| Compound | Symmetry | System | Theory | Phonon-limited resistivity at 300 K [μΩ cm] | lab value |
|---|---|---|---|---|---|
| B2 RuAl | Pm-3m | -3% uniaxial strain along [111] | PBEsol | 6.5 | unstrained RuAl (Pm-3m): resistivity 14.3 μΩ cm (polycrystal, 300 K, van der Pauw) |
| tetragonal AuCuSi2Y | No. 119 | - | r2SCAN | 12.7 | - |